First-principles data

PBE gives a neutral Si vacancy (next to 1 Ni and 5 Pt) in NiPt3Si4 (space group I4mm) (32-atom cell) an average nearest-neighbor outward relaxation at the defect site of 0.029 Å and a largest displacement of a host atom of 0.120 Å.
PBE predicts that a neutral oxygen vacancy (Vac(O)) (4-fold site) in H₆Na₃O₇V (space group R3) (relative to the pure elements, supercell of 34 atoms) has a formation energy of 5.3 eV.
MACE-MPA-0 (machine-learned potential) predicts that EuGe2-type CaSi₂ has an average volume per atom of 21 Å3/atom. Measurements on it find a volume of 22.25 Å³/atom (diffraction).
r2SCAN predicts that Ge₈Pb₃Si₃ (space group Cm) has an average DOS within approximately ±0.4 eV of the Fermi level of 0.112 states/eV per atom.